compound, symmetry, system, observed, theory, volume [Å³ per atom]
rhombohedral Y₂Pt₃Si, R3̄m, -, -, HSE12s, 17.8
trigonal LaYCu₂S₄, P3̄m1, -, -, PET-OMat-S+D3(BJ) (machine-learned potential), 26.7
trigonal Mg₂Hg₂Se₃Te, P3m1, -, -, AM05, 29.5
monoclinic InGaAl₄P₂Sb₄, Cm, -, -, r2SCAN+SOC, 27.0
tetragonal CaIr₂SiGe, I4mm, -, -, r2SCAN meta-GGA, 17.3
tetragonal TaNb₃Se₂, P4mm, +3% (001) biaxial strain, -, HSE06+D3(BJ), 17.9
tetragonal LiAg₃Sr₄As₄, I4̄2m, -, -, SOGGA, 23.2
Zr2InS, R3m, -, -, r2SCAN meta-GGA, 20.8
NiAs-type PtSn, P6₃/mmc, -, volume 19.91 Å³/atom (diffraction), SOGGA, 19.8
tetragonal lithium peroxide (LiO), P4₂/mnm, -2% (001) biaxial strain, unstrained LiO (P63/mmc): volume 8.37 Å³/atom (diffraction), PET-MAD-S 1.6 (machine-learned potential), 9.4
Pb2TeI2, R-3m, -, -, r2SCAN+rVV10+SOC, 38.9
cubic MgTi₂Ir, Fm3̄m, -, -, AM05+SOC, 15.6
KAu2P2, I4/mmm, -, -, rVV10, 20.9
Ge3Si7, R3m, -0.75% biaxial strain in the (0001) plane, -, MACE-MPA-0 (machine-learned potential), 21.0
rhombohedral CaPtF, R3̄m, -, -, DFT (PBEsol), 18.5
cubic La₃EuPo₄, Pm3̄m, -, -, r2SCAN meta-GGA, 36.9
AuGeAs2, C2/m, at 5 GPa, -, HSE06 hybrid DFT, 19.0
rhombohedral Zn₃S₂Se, R3m, +1.5% (0001) biaxial strain, -, DFT-LDA, 20.4
rhombohedral Au₂CuSn, R3m, -1% (101̄0) biaxial strain, -, SG4, 18.3
Th4N4BrF3, I4mm, -, -, r2SCAN+SOC, 17.8
cubic Ni₂GaAl, Fm3̄m, -, -, SCAN, 11.6
Mg2Pd2Al, Immm, -, -, PET-OMat-S (machine-learned potential), 17.7
hexagonal HfPtNiGa, P6̄m2, -, -, HSE06 hybrid DFT, 15.7
orthorhombic tantalum phosphide (TaP), Pnma, -, -, SCAN+rVV10, 15.9
monoclinic SnSi₆C, Pm, -, -, PET-MAD-S 1.6 (machine-learned potential), 18.5
Li5CuO4, C2/m, -, -, DFT (PBEsol), 9.4
monoclinic GeSnS₂, C2/m, -, -, HSE06 hybrid DFT, 22.5
tetragonal Al₂B₃N₅, I4̄m2, -, -, SCAN, 7.5
hexagonal molybdenum mononitride (MoN), P6₃/mmc, P = 1.5 GPa, MoN (P63mc) at ambient pressure: volume 10.01 Å³/atom (diffraction), HSE06 hybrid DFT, 9.7
trigonal Zn₆SeO₅, P31m, -, -, r2SCAN meta-GGA, 13.2
tetragonal Cd₂Zn₃O₅, I4̄m2, -, -, r2SCAN+rVV10, 13.3
monoclinic Rb₂PdHg₂Cl₈, C2/m, -, volume 27.85 Å³/atom (diffraction), mBEEF, 30.6